DFT results

formula & symmetry & experiment & functional & calculated band gap [eV] \\
\hline
Cd3TeS2 & Fdd2 & - & G0W0 with spin-orbit coupling & 1.8 \\
hexagonal GaO3Y & P63cm, no. 185 & - & r²SCAN+rVV10 & 3.7 \\
As4Cd2SiSn & I-4, no. 82 & - & r²SCANh & 1.0 \\
B3CoW & Cmcm, no. 63 & - & r²SCAN & 0.0 \\
O16ReVW2Zr2 & Pm, no. 6 & - & HSE & 3.4 \\
Hf2N2Te & Immm, no. 71 & - & HSEsol & 1.4 \\
magnesium aluminium oxide & I41/amd, no. 141 & - & HSE & 7.1 \\
BaN2O4SrTa2 & Pmma, no. 51 & BaN2O4SrTa2 (alloy, Pm-3m): band gap = 1.95 eV (diffuse reflectance) & HSE & 1.6 \\
BaO5SiSr2 & I4/mcm, no. 140 & - & HSE & 5.4 \\
Mg5Se8Sr3 & R-3m, no. 166 & - & DD-RSH-CAM with spin-orbit coupling & 3.5 \\
CdCu2Se3SiTe & Cm, no. 8 & - & HSE & 1.4 \\
tungstia & Pnma, no. 62 & WO3 (P21/c): band gap = 2.7 eV (n-type) & HSE06+D3 & 2.7 \\
C5Mo6 & P63/mmc, no. 194 & - & r²SCAN & 0.0 \\
IRh2Sn2 & I4/mmm, no. 139 & - & r²SCAN & 0.0 \\
B8Ca24IrO24Sb7 & P-3m1, no. 164 & - & r²SCANh & 2.0 \\
LiCaMgSiN3 & C2/m & LiCaMgSiN3 (C2/m): band gap = 4.6 eV (powder, doped, UV/vis reflectance edge) & HSEsol & 4.3 \\
AgNb3O28ReY11 & P1, no. 1 & - & HSE & 1.9 \\
C3H10PO3N & P21 & - & HSE & 7.5 \\
As3CuO12Sr4 & I-42d, no. 122 & - & HSE & 3.3 \\
O12WY6 & R-3, no. 148 & - & HSE & 4.5 \\
Bi2O13Zr5 & P21/c, no. 14 & - & HSE & 3.5 \\
F12H12KN3Sn4 & P1, no. 1 & - & HSE & 4.8 \\
Lu7GeNb7WO32 & P1 & - & DD-RSH-CAM with spin-orbit coupling & 3.3 \\
H3LiO4Si & Pc, no. 7 & - & HSE & 7.0 \\